formula  space group  case  theory  remark  result  experiment
Zr3GeO8  I-42m  +1% biaxial strain parallel to (110)  r2SCAN  -  lowest optical-branch frequency at the BZ center (negative for an imaginary mode) 123.0 cm^-1; average high-frequency dielectric constant 4.784; direction-averaged n(0) 2.187  -
CaS3  Aea2  -  PBEsol  -  lowest optical-branch frequency at the BZ center (negative for an imaginary mode) -55.24 cm^-1  -
InTa2  I4/mmm  -  PBEsol  -  lowest optical-branch frequency at the BZ center (negative for an imaginary mode) 144.5 cm^-1  -
Al3Ga2Ta  P-4m2  -  HISS  -  lowest optical-branch frequency at the BZ center (negative for an imaginary mode) 102.0 cm^-1  -
SnGe4C  I-4m2  under an applied pressure of 2 GPa  PET-OMat-S (machine-learned potential)  -  lowest optical-branch frequency at the BZ center (negative for an imaginary mode) 51.54 cm^-1  -
cubic Laves phase Cr2Nb  -  [001] axis strained uniaxially by +0.8%  PET-OMat-S (machine-learned potential)  -  lowest optical-branch frequency at the BZ center (negative for an imaginary mode) 187.2 cm^-1  -
FeSeS  Pmn21  sheared by +0.75% between the [010] and [001] axes  PBEsol  -  lowest optical-branch frequency at the BZ center (negative for an imaginary mode) 164.4 cm^-1; average lattice thermal conductivity at 300 K 30.25 W m-1 K-1; direction-averaged lattice contribution to the thermal conductivity at 300 K with every element isotopically pure 33.86 W m-1 K-1  -
ZnCdTe2  R3m  -  PBEsol  -  lowest optical-branch frequency at the BZ center (negative for an imaginary mode) 24.93 cm^-1; lattice thermal conductivity κ⊥ (normal to c) at 300 K 4.471 W m-1 K-1  Cd0.5Zn0.5Te (alloy, F-43m): thermal conductivity 2.473 W/(m K) (295 K, photopyroelectric diffusivity and effusivity)
AlCu2Ag  P4/mmm  -  LDA  doubtful: it relaxed to a cell whose proportions differ from the given one's by over 8%  lowest optical-branch frequency at the BZ center (negative for an imaginary mode) 100.8 cm^-1  -
Rb4I3BrF4  Amm2  [001] axis strained uniaxially by +1.5%  PBEsol  -  lowest optical-branch frequency at the BZ center (negative for an imaginary mode) 29.24 cm^-1; average high-frequency dielectric constant 3.033; direction-averaged n(0) 1.742  -
In2LiNaTe4  I-4  sheared by +1.5% between the [001] and [100] axes  PBEsol  -  lowest optical-branch frequency at the BZ center (negative for an imaginary mode) 30.44 cm^-1; average high-frequency dielectric constant 6.807; direction-averaged n(0) 2.609  -
AgCuIn4  P4/mmm  -  HSE06  -  lowest optical-branch frequency at the BZ center (negative for an imaginary mode) 65.62 cm^-1  -